First-principles data

When Y2InS (No. 166) is calculated with SOGGA, the formation energy is -1.3 eV/atom.

As measured, unstrained ZnTe (F-43m) has a thermal conductivity of 18 W/(m K) (300 K). When ZnTe (F-43m) (+0.75% shear strain between [110] and [001]) is calculated with r2SCAN meta-GGA, the mean lattice thermal conductivity at 300 K is 20.17 W/(m K) and the mean lattice thermal conductivity at 300 K with a single isotope of each element is 21.13 W/(m K).

We ran DFT-LDA on Sc2SbS (P-6m2) and found that its theoretical band gap is 0.0 eV.

When LaAg3Zn (No. 8) is calculated with DFT (PBEsol), the density is 8.590 g/cm³, the mean distance to the nearest neighbour is 2.674 Å, the lattice constant a is 7.765 Å, the lattice constant b is 6.473 Å, the lattice constant c is 4.995 Å and the β of the conventional cell is 125.6 °.

We ran HSE06 hybrid DFT on Rb2SeSO5 (No. 1) and found that its theoretical smallest direct gap is 5.353 eV.

When Cd3ZnTe4 (No. 115) is calculated with GW (G0W0 from PBEsol), the theoretical smallest direct gap is 1.416 eV.

We ran BEEF-vdW on In2Al2Te3S3 (No. 8) and found that its hole mass (harmonic mean over directions) is 0.525 m_e.

When AgInSnTeSe3 (No. 1) is calculated with DFT (PBEsol), the volume is 29 Å³/atom.

When Ga2Al2NSb3 (No. 8) is calculated with r2SCAN meta-GGA, the volume is 23 Å³/atom.

We ran PET-OMat-S (machine-learned potential) on B6AlP5As2 (No. 160) (remark: without LO-TO splitting) and found that its highest zone-center phonon frequency is 774 cm-1.

We ran r2SCAN meta-GGA on BeHg4Se5 (No. 82) (biaxially strained by -2% in the (001) plane) and found that its strain normal to the (001) plane is 2.640 %.

We ran DFT (PBEsol) on YTiNbIr2 (No. 119) and found that its bulk modulus is 169 GPa.

When WIr3 (Pm-3m) is calculated with HSE06 hybrid DFT, the lowest optical phonon at the zone centre (negative if imaginary) is 98.57 cm⁻¹.

When In2Au3Sb5 (No. 160) (lattice parameters set to In2Ga3Sb5 values) is calculated with r2SCAN meta-GGA, the mean distance to the nearest neighbour is 2.705 Å and the mean distance from the Au site to its 4 nearest neighbours is 2.683 Å.

When KPbIrH6 (No. 156) is calculated with DFT-LDA (remark: doubtful), the hole mass (harmonic mean over directions) is 1.031 m_e.

We ran r2SCAN meta-GGA on Be2RuH6 (Fm-3m) and found that its volume is 6 Å³/atom.

We ran optB88-vdW on MgZn3S2Te2 (No. 6) (remark: doubtful: it includes the strain energy of another functional's geometry) and found that its formation energy is -0.7 eV/atom.

When V3Ru (No. 223) is calculated with DFT (PBEsol), the formation energy is -0.3 eV/atom.

We ran MACE-MPA-0 (machine-learned potential) on Ba3As2P4N8O6 (P-1) (-1.2% uniaxial strain along [001]) and found that its energy relative to the unstrained cell is 0.902 meV/atom and its uniaxial stress, positive in tension is -1.721 GPa.

When Ta2VSiC4 (No. 156) is calculated with HSE06 hybrid DFT (remark: without LO-TO splitting), the highest zone-center phonon frequency is 707 cm-1.

We ran r2SCAN meta-GGA on Au8SF6 (No. 148) and found that its lowest optical phonon at the zone centre (negative if imaginary) is 15.41 cm⁻¹.

When TiAl2 (No. 63) (lattice parameters set to MoAl2 values) is calculated with TM, the density of states within about 0.2 eV of the Fermi level is 0.623 states/eV per atom.

When LiSc3Pd4 (No. 229) is calculated with DFT-LDA, the density of states within about 0.4 eV of the Fermi level is 0.601 states/eV per atom and the energy of mixing from ScPd and LiPd in the Pm-3m structure is -14.69 meV/atom.

When BaP2O6 (No. 162) (lattice parameters set to RaP2O6 values) is calculated with r2SCAN+D4, the static dielectric constant is 11.